GLLB-SC gives MgCdTeS [Cm] a computed Eg of 2.63 eV.
rev-vdW-DF2 predicts that a sheet of 3R-MoTe2 [R3m] (1 layer) has a computed Eg of 1.10 eV. Experimentally, MoTe2 (P63/mmc) has an optical gap of 1.1 eV (monolayer, direct).
PBE0 predicts that K4PbI6 (potassium lead iodide) [Pbam] has a computed Eg of 4.60 eV.
HSE06 predicts that a (11-20) slab of KYS2 (potassium yttrium sulfide) [R-3m] (4.1 Å slab) has a computed Eg of 4.00 eV. As measured, KYS2 (R-3m) has a band gap of 4.01 eV (doped, band edge in photoluminescence excitation).